Q: What does HISS give for GeCu2O4 in Fddd?
A: The theoretical largest energy gap near the Fermi level is 4.290 eV, the theoretical energy gap between occupied and unoccupied states is 4.290 eV and the maximum site-projected spin moment is 0.792 Bohr magnetons.
In the lab, GeCu2O4 (I41/amd) shows an ordered moment of 0.89 μB (for Cu, 2 K, neutron powder diffraction).

Task: estimate the rev-vdW-DF2 result for a neutral missing aluminum atom (site 2 of 3) in Al$_3$GaIn$_4$N$_8$ in Cm (32-atom supercell) (remark: doubtful: the cell, or its vacuum, may be too small for this result).
Answer: theoretical largest energy gap near the Fermi level 0.485 eV and theoretical energy gap between occupied and unoccupied states 0.146 eV

Q: What does HSE12s+SOC give for a scandium substitutional on gallium in hexagonal GaTe (sublattice concentration 1/16)?
A: The theoretical largest energy gap near the Fermi level is 0.777 eV and the theoretical energy gap between occupied and unoccupied states is 0.777 eV.
Experiment gives GaTe (P63/mmc) a smallest direct gap of 1.45 eV (film, optical transmission).

Task: estimate the r2SCAN result for a palladium substitutional on copper in Cu$_2$S$_3$Si in Cmc2$_1$ (sublattice concentration 1/12) (remark: doubtful).
Answer: theoretical largest energy gap near the Fermi level 1.113 eV
Experimentally, undoped Cu2S3Si (phase not stated) has a band gap of 2.56 eV.

Q: What does r2SCAN give for F$_2$Hg in Fm-3m?
A: The theoretical largest energy gap near the Fermi level is 1.496 eV and the theoretical energy gap between occupied and unoccupied states is 1.496 eV.

Task: estimate the HSE06 result for a cobalt substitutional on magnesium in calcium titanate-type Al$_2$MgO$_4$ (sublattice concentration 1/6).
Answer: theoretical largest energy gap near the Fermi level 5.074 eV, theoretical energy gap between occupied and unoccupied states 5.074 eV, total spin moment per cell 3 Bohr magnetons and maximum site-projected spin moment 2.686 Bohr magnetons

Task: estimate the LDA result for the neutral copper self-interstitial in CuK$_2$P in Cmcm (32-atom supercell).
Answer: theoretical largest energy gap near the Fermi level 1.046 eV and theoretical energy gap between occupied and unoccupied states 0.000 eV

Q: What does WC give for F$_5$SrY in C2/c?
A: The theoretical largest energy gap near the Fermi level is 7.149 eV and the theoretical energy gap between occupied and unoccupied states is 7.149 eV.

Q: What does r2SCAN give for a fluorine substitutional on nitrogen in pyrite-type GeN$_2$ in Pa-3 (dopant: F, 6.25%)?
A: The theoretical largest energy gap near the Fermi level is 2.588 eV and the theoretical energy gap between occupied and unoccupied states is 2.588 eV.

Task: estimate the HSE06 result for Cs2La2SSe3 in P3m1.
Answer: theoretical largest energy gap near the Fermi level 3.001 eV and theoretical energy gap between occupied and unoccupied states 3.001 eV

Task: estimate the r2SCAN+rVV10 result for Al$_3$AsGa$_2$Sb$_4$ in P1.
Answer: theoretical largest energy gap near the Fermi level 0.771 eV and theoretical energy gap between occupied and unoccupied states 0.771 eV

Task: estimate the AM05 result for Li2TiF6 in P-31m.
Answer: theoretical largest energy gap near the Fermi level 4.797 eV and theoretical energy gap between occupied and unoccupied states 4.797 eV